{"compound": "LaAs2O4Br", "space_group": "P4/mmm", "method": "DFT-PBEsol", "wavenumber of the lowest-lying optical phonon at the Brillouin zone centre (negative if imaginary) [cm^-1]": -232.0}
{"compound": "Ag2Rh5", "space_group": "I4/mmm", "system": "+2% uniaxial deformation along [001]", "method": "DFT-PBEsol", "wavenumber of the lowest-lying optical phonon at the Brillouin zone centre (negative if imaginary) [cm^-1]": 65.22}
{"compound": "MnCo2Al", "space_group": "Fm-3m", "method": "DFT-r2SCAN", "wavenumber of the lowest-lying optical phonon at the Brillouin zone centre (negative if imaginary) [cm^-1]": 246.5}
{"compound": "TiV2Co6Sn3", "space_group": "Immm", "system": "P = 4 GPa", "method": "PET-OMat-S (machine-learned potential)", "wavenumber of the lowest-lying optical phonon at the Brillouin zone centre (negative if imaginary) [cm^-1]": 94.08}
{"compound": "ordered Mg0.25Hg0.75Te", "space_group": "Amm2", "system": "in the CdHg3Te4 lattice", "method": "DFT-r2SCAN", "wavenumber of the lowest-lying optical phonon at the Brillouin zone centre (negative if imaginary) [cm^-1]": 16.97}
{"compound": "Cd5MgS5Se", "space_group": "P3m1", "method": "DFT-r2SCAN", "wavenumber of the lowest-lying optical phonon at the Brillouin zone centre (negative if imaginary) [cm^-1]": 26.04, "directionally averaged lattice thermal conductivity κL at 300 K [W/(m K)]": 9.517, "κL perpendicular to c at 300 K [W/(m K)]": 10.73, "average κL at 300 K (isotopically pure) [W/(m K)]": 9.882}
{"compound": "MgZrCuZn", "space_group": "F-43m", "method": "DFT-r2SCAN", "wavenumber of the lowest-lying optical phonon at the Brillouin zone centre (negative if imaginary) [cm^-1]": 124.0}
{"compound": "Rh7Ga", "space_group": "Fm-3m", "method": "DFT-r2SCAN", "wavenumber of the lowest-lying optical phonon at the Brillouin zone centre (negative if imaginary) [cm^-1]": 110.7}
{"compound": "Na2CuAs", "space_group": "Cmcm", "system": "uniaxial [001] strain of +2%, laterally clamped", "method": "SevenNet-l3i5 (machine-learned potential)", "wavenumber of the lowest-lying optical phonon at the Brillouin zone centre (negative if imaginary) [cm^-1]": 84.28}
{"compound": "Y2ScInN4", "space_group": "P4mm", "method": "DFT-PBEsol", "wavenumber of the lowest-lying optical phonon at the Brillouin zone centre (negative if imaginary) [cm^-1]": 53.74}
{"compound": "W5Mo", "space_group": "P4/mmm", "method": "DFT-r2SCAN", "wavenumber of the lowest-lying optical phonon at the Brillouin zone centre (negative if imaginary) [cm^-1]": 95.53}
{"compound": "CsBrCl2", "space_group": "R-3m", "method": "PET-MAD-S 1.6 (machine-learned potential)", "wavenumber of the lowest-lying optical phonon at the Brillouin zone centre (negative if imaginary) [cm^-1]": 56.42}
{"compound": "NaLiAl2Te4", "space_group": "I-4", "method": "DFT-r2SCAN", "wavenumber of the lowest-lying optical phonon at the Brillouin zone centre (negative if imaginary) [cm^-1]": 44.96, "average ε∞": 5.295, "directionally averaged long-wavelength refractive index": 2.301, "birefringence (ne − no)": 0.034}
{"compound": "Sc2MoAl3", "space_group": "R-3m", "method": "DFT-PBEsol", "wavenumber of the lowest-lying optical phonon at the Brillouin zone centre (negative if imaginary) [cm^-1]": 127.3, "basal-plane resistivity due to electron-phonon scattering at 300 K [uOhm cm]": 42.38, "c-axis resistivity due to electron-phonon scattering at 300 K [uOhm cm]": 44.73, "EPC constant λ": 0.477, "electron MFP at 300 K [nm]": 3.602}
{"compound": "Mg3BN3", "space_group": "P4/mmm", "system": "P = 12 GPa", "method": "DFT-r2SCAN", "wavenumber of the lowest-lying optical phonon at the Brillouin zone centre (negative if imaginary) [cm^-1]": 149.3}
{"compound": "2H-SnS2", "system": "+0.75% [1-100]/[0001] shear strain", "method": "r2SCAN+D3(BJ)", "wavenumber of the lowest-lying optical phonon at the Brillouin zone centre (negative if imaginary) [cm^-1]": 208.3, "directionally averaged lattice thermal conductivity κL at 300 K [W/(m K)]": 11.57, "κL perpendicular to c at 300 K [W/(m K)]": 16.27, "average κL at 300 K (isotopically pure) [W/(m K)]": 11.82, "lab value": "SnS2 (P-3m1): thermal conductivity = 3.45 W/(m K) (nanostructure, 16 nm, in the basal plane, 295 K, microfabricated thermoelectric measurement platform)"}